Task: estimate the G0W0 with spin-orbit coupling result for Zn3BeS4 in P-43m.
Answer: calculated band gap 4.4 eV

Q: What does r2SCAN+rVV10 give for Ba2WO4(O2) in P21/c?
A: The formation energy is -2.5 eV per atom.

Task: estimate the HSE result for monoclinic Cu2In2TeS3 in #5.
Answer: net magnetic moment 0.0 μB per atom

Task: estimate the r2SCAN+U result for orthorhombic NbVO5 in #62.
Answer: electronic permittivity 4.63, lowest optical vibration at Γ 49 cm⁻¹, highest vibration at Γ, with the longitudinal shift 1019 cm⁻¹, lowest polar vibration 108 cm⁻¹ and static birefringence 2.05

Experiment gives PbO2 (Pbcn) a density of 9.8 g/cm³ (α (columbite), X-ray). Experiment gives PbO2 (P42/mnm) a cohesive energy of 970.7 kJ/mol (standard enthalpy of atomisation at 298 K).
Task: estimate the r2SCAN+rVV10 result for α-PbO2 in #60.
Answer: density 9.79 g/cm³, energy above competing phases -57 meV/atom, cohesive energy 3.96 eV/atom and states at Fermi level 0.02 per eV per atom

Q: What does r²SCAN give for PtPo7O16 in C2/c?
A: The formation energy is -1.0 eV per atom.

Task: estimate the Boltzmann equation in the hybrid HSE06, with P's mass set to 74.9 result for wurtzite GaP in P63mc (temperature: 300, mass of: P, mass: 74.9).
Answer: mean lattice thermal conductivity at 300 K by the Boltzmann equation in HSE06, with one element's mass changed 52.94 W/(m K), lattice thermal conductivity in its best direction at 300 K by the Boltzmann equation in HSE06, with one element's mass changed 53.73 W/(m K), lattice thermal conductivity in its worst direction at 300 K by the Boltzmann equation in HSE06, with one element's mass changed 51.35 W/(m K), ratio of the best direction's lattice thermal conductivity to the worst's at 300 K by the Boltzmann equation in HSE06, with one element's mass changed 1.05, mean lattice thermal conductivity with one isotope of each element at 300 K by the Boltzmann equation in HSE06, with one element's mass changed 54.69 W/(m K) and mean width of the phonons, as a share of their frequency, at 300 K by the Boltzmann equation in HSE06, with one element's mass changed 0.33 %

Q: What does r2SCAN+rVV10 give for orthorhombic K2NiTe2 in #71?
A: The volume is 31 Å³ per atom.

Task: estimate the r2SCAN+rVV10 result for rhombohedral Co2Ge3Te3 in #148.
Answer: net magnetic moment 0.0 μB per atom

In the lab, In2Se3 (R-3m) shows a volume of 27.85 Å³/atom (diffraction).
Task: estimate the r2SCAN+rVV10 result for orthorhombic In2Se3 in #36.
Answer: volume 26 Å³ per atom

Experimentally, Ti5Si4 (P41212) has a formation enthalpy of -707 kJ/mol (direct reaction calorimetry).
Task: estimate the r²SCAN result for orthorhombic Ti5Si4 in #62.
Answer: formation energy -0.8 eV per atom

Task: estimate the an optimally tuned hybrid (PBE-based) result for Ruddlesden–Popper Ba3Zr2O7.
Answer: tuned share of exact exchange at short range 23.8 % and spread of the Wannier function that it's tuned on 1.57 Å²

Task: estimate the r2SCAN+rVV10 result for cubic BaBi3 in #221.
Answer: density 9.52 g/cm³, energy above competing phases 47 meV/atom, cohesive energy 3.03 eV/atom and states at Fermi level 0.51 per eV per atom

Task: estimate the r2SCAN, intrinsic part, bands filled at 300 K result for cubic IrAgPb2 in #225.
Answer: spin Hall conductivity in r2SCAN with the spin along its own flow 0 ħ/e S/cm and spin Hall conductivity in r2SCAN 1028 ħ/e S/cm

Q: What does Boltzmann equation in r2SCAN+rVV10, with Mg's mass set to 65.4 give for cubic MgBe3Se4 in #215 (temperature: 300, mass of: Mg, mass: 65.4)?
A: The mean lattice thermal conductivity at 300 K by the Boltzmann equation in r2SCAN, with one element's mass changed is 20.28 W/(m K), the lattice thermal conductivity in its best direction at 300 K by the Boltzmann equation in r2SCAN, with one element's mass changed is 20.28 W/(m K), the lattice thermal conductivity in its worst direction at 300 K by the Boltzmann equation in r2SCAN, with one element's mass changed is 20.28 W/(m K), the ratio of the best direction's lattice thermal conductivity to the worst's at 300 K by the Boltzmann equation in r2SCAN, with one element's mass changed is 1.00, the mean lattice thermal conductivity with one isotope of each element at 300 K by the Boltzmann equation in r2SCAN, with one element's mass changed is 21.93 W/(m K) and the mean width of the phonons, as a share of their frequency, at 300 K by the Boltzmann equation in r2SCAN, with one element's mass changed is 0.69 %.

Q: What does r²SCAN give for tetragonal UAu2Sn in #139?
A: The net magnetic moment is 0.0 μB per atom.